DFT results

| crystal | space group | case | theory | ΔHf [eV per atom] | experiment |
|---|---|---|---|---|---|
| FeTa₂S₆ (iron tantalum sulfide) | Cm | - | r2SCAN+rVV10 | -0.95 | - |
| orthorhombic Ruddlesden–Popper La₄Ni₃O₁₀ | Cmce | - | DFT (r2SCAN) | -2.69 | - |
| BaO₃ (barium oxide) | Aea2 | - | r2SCAN+rVV10 | -1.53 | - |
| Y2Cu17 | R-3m | - | DFT (r2SCAN) | -0.12 | - |
| Mn-Ag-Zn compound Mn₂AgZn₉ | P4/mmm | - | DFT (r2SCAN) | -0.07 | - |
| MgCrTi(PO4)3 | R3c | - | r2SCAN+U+rVV10 | -2.72 | - |
| CuMg₃₁O₃₂ (copper magnesium oxide) | P4/mmm | - | r2SCAN0 | -2.94 | - |
| InNbO₃ (indium niobium oxide) | Fd3̄m | - | DFT (r2SCAN) | -2.29 | - |
| Fe-Co-Al compound FeCo₆Al₅ | P4/mmm | - | DFT (r2SCAN) | -0.48 | - |
| AgHgVO₄ (silver mercury vanadium oxide) | C2 | - | DFT (r2SCAN) | -1.42 | - |
| ThCr2Si2-type BaZn₂P₂ | - | - | DFT (r2SCAN) | -0.82 | - |
| Ag-Ga compound Ag₅Ga | C2/m | - | r2SCAN+rVV10 | 0.00 | - |
| Ca-Ag compound Ca₂Ag₅ | Ibam | - | DFT (r2SCAN) | -0.21 | - |
| alpha-LiAlO2 | R-3m | no spin | DFT (r2SCAN) | -2.97 | LiAlO2 (P41212): formation enthalpy = -1190 kJ/mol (298 K, Kubaschewski's thermochemical tables) |
| Ag₂GaAlO₄ (silver gallium aluminum oxide) | P3̄m1 | - | hybrid DFT (HSE06) | -1.65 | - |
| pyrochlore Cd₂Sb₂O₇ | - | - | r2SCAN+rVV10 | -1.61 | - |
| Heusler Co₂VSn | - | - | DFT (r2SCAN) | -0.08 | - |
| Cu₁₆Zn₈Sn₇MoS₃₂ | Cm | - | r2SCANh | -0.60 | - |
| As₅Se₈ | F4̄3m | - | r2SCAN+rVV10 | -0.04 | - |
| hexagonal WC | P6̄m2 | - | DFT (r2SCAN) | -0.17 | formation enthalpy = -40.2 kJ/mol, or -0.208 eV/atom (298 K) |
| InGa₂P₃ (indium gallium phosphide) | Cc | - | DFT (r2SCAN) | -0.46 | - |
| UHf₄C₅ (uranium hafnium carbide) | R3̄m | - | r2SCAN+rVV10 | -0.94 | - |
| NbMoS₄ (niobium molybdenum sulfide) | P6̄m2 | - | rev-vdW-DF2 | -1.03 | - |
| Mg₂GeSiN₄ | I4̄2m | - | hybrid DFT (HSE06) | -0.82 | - |